Calculated properties

compound & space group & system & functional & volume [A^3/atom] & measured \\
\hline
trigonal ordered MoSe0.5Te1.5 & P3m1 & (0001) biaxial strain, ε = -0.75% & CHGNet 0.3.0+D3(BJ) (machine-learned potential) & 22.9 & - \\
orthorhombic TiAl & Cmcm & - & PBE & 16.5 & - \\
trigonal ordered Ta0.5Nb0.5P & P3m1 & - & PBE & 19.6 & - \\
wurtzite GaP & P63mc & - & PBE+D3 & 20.9 & GaP (F-43m): volume 20.24 Å³/atom (diffraction) \\
beta-LiAl & Fd-3m & under uniaxial strain of +1% in the [001] direction & PBE+D3(BJ) & 15.2 & - \\
orthorhombic ordered PbZr0.5Ti0.5O3 & Pmm2 & under uniaxial strain of -2% in the [001] direction & PET-OMat-S (machine-learned potential) & 14.2 & - \\
CuAu-ordered Ga0.5Al0.5N & P-4m2 & - & LDA & 10.7 & - \\
hcp Pd & - & - & PBEsol & 14.6 & Pd (Fm-3m): volume 14.75 Å³/atom (diffraction) \\
fluorite-type CoSi2 & Fm-3m & - & optB88-vdW & 12.9 & volume 12.87 Å³/atom (diffraction) \\
rhombohedral PbCd4SeTe4 & R3m & - & MACE-MPA-0 (machine-learned potential) & 37.5 & - \\
rhombohedral ordered Ga0.5Al0.5P & R3m & under an applied pressure of 6 GPa & PET-OMat-S (machine-learned potential) & 19.5 & - \\
monoclinic ordered W0.75Mo0.25Si2 & P2/m & (010) biaxial strain, ε = +3% & PBEsol & 14.1 & - \\